Calculated properties

Q: What does r²SCAN+rVV10 give for Li2PdGa (F-43m)?
A: The G is 32 GPa and the Young's modulus E is 84 GPa.

Q: What does r²SCAN give for hexagonal ordered Hf0.25Ti0.75 (P6/mmm, No. 191) (spin polarisation off)?
A: The mass density is 7.26 g/cm3, the cohesion energy is 5.10 eV atom⁻¹ and the density of states at the Fermi energy is 0.766 per eV per atom.

Task: estimate the r²SCAN result for the (110) surface of LiAu7Al2 (I4/mmm).
Answer: electron work function 4.45 eV

Q: What does r²SCAN give for orthorhombic NaNpO4 (Cmmm, No. 65)?
A: The mass density is 6.30 g/cm3, the energy relative to the most stable decomposition products is 68 meV per atom and the cohesion energy is 5.34 eV atom⁻¹.

Task: estimate the a learned potential, Reuss's bound at 300 K, on a structure that the potential relaxed and DFT didn't result for orthorhombic MgSiN2.
Answer: MLFF Reuss bound on the bulk modulus at T = 300 K 182.4 GPa
In experiments on MgSiN2 (Pna21), the bulk modulus is 184 GPa (powder).

Q: What does r²SCAN+U give for BaCaFe4O7 (Pna21)?
A: The G is 33 GPa and the Young's modulus E is 90 GPa.

Task: estimate the diffusion Monte Carlo on cohesion (with LDA's fixed nodes, against r²SCAN) result for YScSi2O7 (P2/c).
Answer: DMC correction to the cohesive energy 0.07 eV atom⁻¹

Q: What does r²SCAN give for the (012) surface of Hf2CoAs (P21/m)?
A: The electron work function is 3.93 eV.

Task: estimate the r²SCAN result for trigonal Mn2Ga3 (P-3m1, No. 164).
Answer: G 51 GPa and Young's modulus E 125 GPa

Q: What does HSE06 give for trigonal Ba3Si6O12N2 (P-3, No. 147)?
A: The computed direct band gap is 6.61 eV.

Q: What does r²SCAN give for monoclinic CoTi4S8 (C2/m, No. 12)?
A: The bulk modulus B_0 is 64 GPa.

Task: estimate the HSE06 result for θ-Al2O3 (C2/m, No. 12).
Answer: computed band gap E_g 6.61 eV
In experiments on it, the band gap is 7.4 eV (θ).

Q: What does r²SCAN give for trigonal MgBe2N2 (P-3m1, No. 164)?
A: The ΔH_f is -1.21 eV atom⁻¹.

Task: estimate the r²SCAN result for tetragonal KNa2PS4 (I-42m, No. 121).
Answer: bulk modulus B_0 25 GPa

Q: What does an optimally tuned hybrid (PBE-based) give for monoclinic BaBe(PO4)F (Cc, No. 9)?
A: The tuned fraction of short-range exact exchange is 35.7 % and the quadratic spread of the Wannier function used to tune the functional is 1.20 Å².

Q: What does r²SCAN give for orthorhombic Zr2Ni3 (Cmcm, No. 63)?
A: The bulk modulus B_0 is 142 GPa.

Q: What does the RPA on formation and cohesion (on r²SCAN's orbitals) give for rhombohedral Ir2Si3 (R-3c, No. 167)?
A: The RPA atomization energy per atom is 5.91 eV atom⁻¹ and the formation energy E_f at the RPA level is -0.33 eV atom⁻¹.

Task: estimate the r²SCAN result for trigonal Sr3ZnTa2O9 (P-3m1, No. 164).
Answer: total magnetic moment per atom 0.00 μ_B/atom

Q: What does r²SCAN give for monoclinic Ti6GaC3 (P2_1/m, No. 11)?
A: The mass density is 4.97 g/cm3, the energy relative to the most stable decomposition products is 106 meV per atom, the cohesion energy is 6.10 eV atom⁻¹ and the density of states at the Fermi energy is 0.49 per eV per atom.

Task: estimate the r²SCAN+rVV10 result for Sr4As2O (I4/mmm).
Answer: G 37 GPa and Young's modulus E 90 GPa

Q: What does r²SCAN give for Cu2ZnSiSeS3 (Cm)?
A: The total magnetic moment per atom is 0.00 μ_B/atom.

Q: What does GGA-PBEsol give for the (110) surface of TiGe (Pnma)?
A: The surface energy σ is 1.60 J m⁻².

Task: estimate the r²SCAN result for the orthorhombic ZrInSn (010) surface (Cmcm, No. 63).
Answer: electron work function 4.01 eV

Task: estimate the r²SCAN+rVV10 result for rhombohedral Li3TeSe3Cl (R3m, No. 160).
Answer: mass density 3.46 g/cm3, energy relative to the most stable decomposition products 47 meV per atom and cohesion energy 3.14 eV atom⁻¹

Q: What does the RPA on the volume (on r²SCAN's orbitals) give for tetragonal Nb2OsB2 (P4/mnc, No. 128)?
A: The RPA atomic volume is 11.89 A^3/atom.

Q: What does r²SCAN give for tetragonal Sc5Te4 (I4/m, No. 87) (spin polarisation off)?
A: The volume per atom is 27.3 A^3/atom.

Q: What does HSE06+D3 give for orthorhombic (SOF3)(PF6) (Pnma, No. 62)?
A: The computed band gap E_g is 7.38 eV.

Task: estimate the r²SCAN result for the (201) surface of V2MnSi6 (C222).
Answer: surface energy σ 1.91 J m⁻²

Q: What does r²SCAN give for cubic Sc4FeAl3 (Im-3m, No. 229)?
A: The total magnetic moment per atom is 0.07 μ_B/atom.

Task: estimate the r²SCAN result for ZrTi2Ge (P42/n).
Answer: bulk modulus B_0 119 GPa

Task: estimate the r²SCAN result for hexagonal NaGeN (P6_3mc, No. 186).
Answer: G 55 GPa and Young's modulus E 134 GPa

Task: estimate the r²SCAN result for the orthorhombic CsBeScSe3 (010) surface (Cmcm, No. 63).
Answer: surface energy σ 0.26 J m⁻²